Computed values

1. hexagonal Ga2 Se1 Te1 (space group P-6m2, #187): GW (G0W0@r2SCAN) calculated smallest direct gap 1.330 eV; vs experiment: GaTe0.5Se0.5 (alloy, monoclinic, C2/m): band gap = 1.8 eV (nanostructure, photoluminescence)
2. hexagonal Ca1 Cl1 N1 Sr1 (space group P-6m2, #187): DFT-r2SCAN calculated smallest direct gap 2.570 eV
3. trigonal Cd2 Pb1 S1 Te2 (space group P3m1, #156): MS-PBEl calculated smallest direct gap 0.673 eV
4. tetragonal Ge7 Sn1 (space group I-42m, #121): DFT-HSE06 (remark: doubtful) calculated smallest direct gap 0.326 eV; vs experiment: Ge7 Sn1 (alloy, Fd-3m): band gap = 0.49 eV (film, 4 K, photoluminescence peak)
5. K2NiF4-type Ba2SnO4: evGW0@r2SCAN calculated smallest direct gap 5.161 eV
6. pyrochlore Lu2Sn2O7: DFT-HSE06 calculated smallest direct gap 4.421 eV
7. trigonal Al2 As3 In4 P3 (space group P3m1, #156): DFT-HSE06 calculated smallest direct gap 1.414 eV
8. orthorhombic Cd1 Se1 Te3 Zn3 (space group Pmm2, #25), on the lattice of MgZn3SeTe3: DFT-HSE06 calculated smallest direct gap 1.962 eV
9. rhombohedral Ga1 S1 (space group R-3m, #166): TASK calculated smallest direct gap 2.962 eV; vs experiment: Ga1 S1 (3-layer polytype, R-3m): band gap = 2.55 eV (film, room-temperature photoluminescence)
10. rhombohedral In1 S6 Sb2 Sc1 (space group R3m, #160): GW (G0W0@PBEsol) calculated smallest direct gap 1.172 eV
11. tetragonal Cd1 Na2 S4 Sn1 (space group I-4, #82): HISS calculated smallest direct gap 3.507 eV
12. CdZn2SSe2 (space group I-4m2), on the lattice of MgZn2SSe2: DD-r2SCANH calculated smallest direct gap 2.522 eV
13. monoclinic Ra1 S2 (space group C2/c, #15): DFT-r2SCAN calculated smallest direct gap 2.072 eV
14. hexagonal C1 Ca1 F1 Na1 O3 (space group P-6m2, #187): DFT-HSE06 calculated smallest direct gap 5.641 eV
15. rhombohedral Al2 As4 Ga3 Sb1 (space group R3m, #160): r2SCANh calculated smallest direct gap 0.884 eV
16. monoclinic Ag2 Ba1 Ge1 S2 Te2 (space group C2, #5): DFT-HSE06 calculated smallest direct gap 1.262 eV